Simulation summary

crystal & symmetry & lab value & method & remark & enthalpy of formation [eV/atom] \\
\hline
Cu$_{2}$InBSe$_{4}$ & I$\bar{4}$ & - & r2SCAN & - & -0.34 \\
ordered MgAl$_{1.5}$Ga$_{0.5}$O$_{4}$ & Cm & - & r2SCAN & - & -2.93 \\
KAlSnO4 & I-4 & - & RPA@r2SCAN & - & -2.31 \\
Zr$_{4}$PdZn & Cmmm & - & SevenNet-l3i5 (machine-learned potential) & - & -0.32 \\
YCu & P6$_{3}$/mmc & YCu (Pm-3m): formation enthalpy -39 kJ/mol & MACE-MPA-0 (machine-learned potential) & - & -0.10 \\
B2 PdCu & Pm-3m & formation enthalpy -25.3 kJ/mol & MACE-MPA-0 (machine-learned potential) & - & -0.13 \\
LiAgGeO$_{3}$ & P2$_{1}$2$_{1}$2$_{1}$ & - & PBEsol & - & -1.39 \\
ordered TiTaSi$_{0.25}$Ge$_{0.75}$ & Amm2 & - & rMS-RPBEl & doubtful: it includes the strain energy of another functional's geometry & -0.51 \\
H$_{6}$S$_{2}$IBr & R3m & - & PBEsol+D3(BJ) & doubtful: it relaxed to a cell whose proportions differ from the given one's by over 8% & -0.37 \\
lutetium(III) selenide (Lu$_{2}$Se$_{3}$) & C2/m & - & PBEsol & - & -1.80 \\
Cs2MnF2Cl4 & I4/mmm & - & HSE06 & - & -1.96 \\
ordered LiGaS$_{1.5}$Se$_{0.5}$ & C2 & - & r2SCAN+rVV10 & doubtful: it includes the strain energy of another functional's geometry & -1.18 \\
NbIr$_{2}$ & Cmcm & - & rSCAN & doubtful: it includes the strain energy of another functional's geometry & -0.47 \\
ZrTa$_{2}$Ru$_{3}$ & P4/mmm & - & PET-MAD-S 1.6 (machine-learned potential) & - & -0.49 \\
Al$_{2}$AuCu$_{9}$ & P$\bar{3}$m1 & - & optB88-vdW & doubtful: it includes the strain energy of another functional's geometry & -0.11 \\
Li$_{3}$VS$_{3}$Se & R3m & - & PBEsol & - & -1.06 \\
SrMgAu2Ga2 & P-3m1 & - & vdW-DF-cx & - & -0.61 \\
ordered Al$_{3}$Mo$_{0.5}$W$_{0.5}$Co$_{2}$ & I4/mmm & - & revTPSS & doubtful: it includes the strain energy of another functional's geometry & -0.38 \\
ScCu$_{2}$Sn$_{3}$ & P6/mmm & - & HSE06 & - & 0.13 \\
TiMoAuAl & Pmmm & - & r2SCAN & - & -0.41 \\
strontium hexafluorotitanate (SrTiF$_{6}$) & R$\bar{3}$ & - & r2SCAN & - & -3.92 \\
MnRh$_{2}$Ti & Fm$\bar{3}$m & - & optB86b-vdW & doubtful: it includes the strain energy of another functional's geometry & -0.52 \\
Al5SbAs4 & Immm & - & LDA & doubtful: it includes the strain energy of another functional's geometry & -0.20 \\
ordered ZnS$_{0.25}$Te$_{0.75}$ & R3m & - & PET-OMat-S (machine-learned potential) & - & -0.51 \\
ordered AgSn$_{0.5}$Ge$_{0.5}$Te$_{2}$ & Fmm2 & - & PET-OMat-S (machine-learned potential) & - & -0.11 \\
Ag2CuIn & P4/mmm & - & r2SCAN & - & 0.03 \\
TiNi3Pt & Cm & - & SevenNet-l3i5 (machine-learned potential) & - & -0.50 \\
La$_{2}$HfO$_{5}$ & C2/c & - & r2SCAN & - & -3.75 \\
SrYCuSe$_{3}$ & Cmcm & - & HSE06 & - & -1.79 \\
ScInS$_{2}$ & P6$_{3}$/mmc & - & PBEsol & - & -1.36 \\
MgGa$_{2}$ & P6/mmm & MgGa2 (phase not stated): formation enthalpy -0.11815 eV/atom (referred to solid Mg and solid Ga) & r2SCAN-L & - & -0.05 \\
tungsten diselenide (WSe$_{2}$) & P6$_{3}$mc & WSe2 (P63/mmc): formation enthalpy -185.5 kJ/mol (powder, 298.15 K, fluorine combustion calorimetry) & PET-OMat-S+D3(BJ) (machine-learned potential) & - & -0.55 \\